DFT results

formula  symmetry  case  measured  functional  remark  result
BeHg2PbS4 (beryllium mercury lead sulfide)  P-42m  -  -  MACE-MPA-0 (machine-learned potential)  -  formation energy -0.3 eV atom⁻¹
BaMgY2O5 (barium magnesium yttrium oxide)  Immm  -  -  PBEsol  -  static dielectric constant κ 26
BaPd2Sb2 (barium palladium antimonide)  -  (100)-oriented film, ~7 Å thick, outermost Pd replaced by Pt  -  HSEsol  doubtful  E_vac − EF 3.9 eV
(11-20)-oriented intermetallic Ta2W3 surface  R-3m  thickness t = 9.0 Å  -  PBEsol  -  specific surface energy 3.3 J/m²
Co4Al5Si (cobalt aluminum silicide)  C2/m  (010) surface plane, thickness t = 7.9 Å  -  r²SCAN-L  -  average DOS within approximately ±0.2 eV of the Fermi level 0.700 states/eV per atom
intermetallic Ru2CuAl3  P4/mmm  -  -  PET-MAD-S 1.6 (machine-learned potential)  without LO-TO splitting  top zone-centre optical mode 391 cm⁻¹
RbTlBr3 (rubidium thallium bromide)  R-3  Zn on the Tl site (site 1 of 2), sublattice concentration 1/6  -  LDA  doubtful: it includes the strain energy of another functional's geometry  ΔE_sub -0.4 eV
Pd4Te (palladium telluride)  Fdd2  -  -  r2SCAN  doubtful: it includes the strain energy of another functional's geometry  formation energy -0.2 eV atom⁻¹
intermetallic Mg3Rh3Bi  R-3m  Ge on the Bi site, sublattice concentration 1/4  -  r2SCAN  -  cell length a 8.795 Å; c 5.408 Å; ⟨d⟩ from the doped site to its 6 NNs 2.586 Å; ΔV/V (per-atom volumes) -2.492 %
PbBi3Fe3TiO12  P1  neutral O vacancy (site 6 of 12), cell size N_atoms = 40  -  r2SCAN  not the ground state; doubtful: the result may have an error that comes from the set-up or the analysis  average outward displacement of the defect's nearest neighbors 0.224 Å
RbCdGeAs2  P-1  (001) surface, 12.2 Å film  -  HISS  -  E_vac − E_CBM 2.8 eV
YSc3Al2N6 (yttrium scandium aluminum nitride)  P-3m1  neutral Y vacancy, cell size N_atoms = 48  -  r²SCAN0  doubtful: the moment doesn't fit the electron count, so bands are partly filled on this k-mesh  theoretical maximum bandgap in the neighbourhood of the Fermi energy 1.347 eV; theoretical gap between the highest occupied and lowest unoccupied levels 0.000 eV; total magnetization of the cell 1.5 Bohr magnetons; maximum local spin moment 0.231 Bohr magnetons
Al2B3P4As  R3m  -  -  HSE06  -  theoretical E_gap 1.1 eV
Ca2SnTe3 (calcium tin telluride)  Immm  (010) surface plane, thickness t = 9.5 Å  -  r2SCAN  -  specific surface energy 0.3 J/m²
HfZn8  I4/mmm  (110) surface, 11.7 Å film  -  HSE06  doubtful: it includes the strain energy of another functional's geometry  specific surface energy 1.0 J/m²
MgSc2Br6  C2/m  sheet, 1 layer  -  N12  doubtful: it includes the strain energy of another functional's geometry  formation energy -1.5 eV atom⁻¹
intermetallic VCu5Al2  Pmmm  neutral Al-on-Cu antisite defect (next to 8 Cu), cell size N_atoms = 32  -  HSE12  -  average DOS within approximately ±0.4 eV of the Fermi level 0.168 states/eV per atom; total magnetization of the cell 0.000 Bohr magnetons; maximum local spin moment 2.385 Bohr magnetons
SrMnF6 (strontium manganese fluoride)  R-3m  -  -  HSE06  -  formation energy -3.1 eV atom⁻¹
HfS2Cl2  C2/m  -  -  HSE06+D3(BJ)  -  median optical excitation energy 7.980 eV
intermetallic Ta3Nb2Au  P4/mmm  neutral Au vacancy, supercell size: 24 atoms, reference: pure elements  -  HSE06  doubtful: it includes the strain energy of another functional's geometry  ΔEf 2.3 eV
ZrTiCSe  P-6m2  neutral N interstitial, 32-atom cell, from the pure elements  -  rSCAN  doubtful: it includes the strain energy of another functional's geometry  ΔEf 1.5 eV
intermetallic TaPd2Zn  -  (110)-oriented film, ~8 Å thick, outermost Pd replaced by Pt  -  r2SCAN  -  average DOS within approximately ±0.2 eV of the Fermi level 0.696 states/eV per atom
La3PdGa3Ge2 (lanthanum palladium gallium germanide)  P-62m  Bi on the Ge site, 16.7% Bi substitution  -  r²SCAN+SOC  -  average DOS within approximately ±0.4 eV of the Fermi level 0.448 states/eV per atom
β-cristobalite silica  I-42d  -  SiO2 (P3221): volume 12.58 Å³/atom (298 K, diffraction)  r2SCAN  -  cell volume per atom 15 Å^3/atom